{"formula": "HfZrTi2Si2", "sg": "Cm", "xc": "r2SCAN", "average distance from the Ti site to its 15 nearest neighbors [angstrom]": 3.091}
{"formula": "Sn2TiS3Se3", "sg": "P3m1", "case": "at 2 GPa", "xc": "evGW0@r²SCAN", "theoretical direct band gap [eV]": 1.518}
{"formula": "YCo4Ga", "sg": "F-43m", "case": "-1% [001] uniaxial strain", "xc": "SCAN", "total magnetic moment per atom [μ_B/atom]": 1.04, "measured": "unstrained YCo4Ga (alloy, P6/mmm): saturation moment per atom = 0.7167 μB (4 K, magnetisation to 9 T)"}
{"formula": "Ga3AlAs2P2", "sg": "Pmm2", "xc": "SCAN+rVV10", "volume [Å^3/atom]": 21.4}
{"formula": "OsGaTl", "sg": "I4mm", "case": "cell parameters taken from OsGaAl", "xc": "PBEsol", "theoretical band gap Eg [eV]": 0.00}
{"formula": "CaRuCu2", "sg": "R3m", "xc": "PBEsol+SOC", "density of states within about 0.2 eV of the Fermi energy [states/eV per atom]": 0.747}
{"formula": "SrPd2Sn2", "sg": "C2/m", "xc": "PBEsol", "E_f [eV atom⁻¹]": -0.73}
{"formula": "HgCu3S3Te", "sg": "R3m", "xc": "PBEsol", "volume [Å^3/atom]": 19.9}
{"formula": "Ag2BaSrSb2", "sg": "P-4m2", "xc": "PBEsol", "remark": "without LO-TO splitting", "highest-frequency Γ mode without LO–TO splitting [cm^-1]": 161}
{"formula": "CuScSe2", "sg": "P3m1", "xc": "PET-MAD-S 1.6 (machine-learned potential)", "lowest ω_opt(Γ) (< 0 if imaginary) [cm^-1]": 78.06}
{"formula": "In3AlPAs3", "sg": "R3m", "xc": "LDA", "remark": "without LO-TO splitting", "highest-frequency Γ mode without LO–TO splitting [cm^-1]": 363}
{"formula": "ScAu4", "sg": "I4/m", "case": "uniaxially strained by +2.4% along [110], zero transverse strain", "xc": "LAK", "density of states within about 0.2 eV of the Fermi energy [states/eV per atom]": 0.287}
{"formula": "wurtzite-derived ZnSiN2", "case": "(001) in-plane biaxial strain of -0.5%", "xc": "PBEsol", "theoretical direct band gap [eV]": 3.619}
{"formula": "cubic BaSi2", "case": "(111) in-plane biaxial strain of -1%", "xc": "LDA", "remark": "without LO-TO splitting", "highest-frequency Γ mode without LO–TO splitting [cm^-1]": 391, "measured": "BaSi2 (orthorhombic, Pnma): highest zone-centre phonon = 486 cm⁻¹ (film, Raman microscopy)"}
{"formula": "SrMg2Zr3N6", "sg": "C2/m", "xc": "r2SCAN", "E_f [eV atom⁻¹]": -1.55}
{"formula": "RbNiPF6", "sg": "P3", "xc": "PBEsol0", "theoretical band gap Eg [eV]": 6.00}
{"formula": "InN", "sg": "F-43m", "case": "(001) in-plane biaxial strain of +2.4%", "xc": "LDA", "volume [Å^3/atom]": 15.2, "measured": "unstrained InN (P63mc): volume = 15.39 Å³/atom (diffraction)"}
{"formula": "CaBiAsO6", "sg": "P312", "xc": "r²SCAN+D3(BJ)", "harmonic average of the effective mass of holes over crystal directions [m_0]": 3.822}
{"formula": "Ga4N3P", "sg": "Pm", "xc": "r²SCAN0", "volume [Å^3/atom]": 13.1}
{"formula": "ScPdSn", "sg": "F-43m", "xc": "rev-vdW-DF2", "elastic tensor component C44 [GPa]": 30.17, "ν_VRH": 0.354, "longitudinal sound velocity vl (polycrystalline) [km s⁻¹]": 4.523, "transverse wave speed cT in a polycrystalline solid [km s⁻¹]": 2.153, "Debye temperature from elastic constants [K]": 259.2}
{"formula": "Cs4ZnSb2", "sg": "R-3m", "xc": "PBEsol", "harmonic average of the effective mass of holes over crystal directions [m_0]": 1.100, "G_VRH [GPa]": 4.69, "isotropic Young's modulus in the Voigt–Reuss–Hill (VRH) scheme [GPa]": 12.34, "elastic tensor component C11 [GPa]": 18.36, "elastic tensor component C12 [GPa]": 7.76}
{"formula": "SrCa2SiCl2", "sg": "Immm", "xc": "HSE06", "theoretical band gap Eg [eV]": 0.65}
{"formula": "YAlF6", "sg": "Fm-3m", "case": "(001) in-plane biaxial strain of +3%", "xc": "PET-OMat-S (machine-learned potential)", "strain-induced change in total energy [meV atom⁻¹]": 20.72, "average of the two in-plane principal stresses (tension taken as positive) [GPa]": 6.325}
{"formula": "Li2In2S3Se", "sg": "C2", "xc": "r²SCANh", "theoretical direct band gap [eV]": 3.122}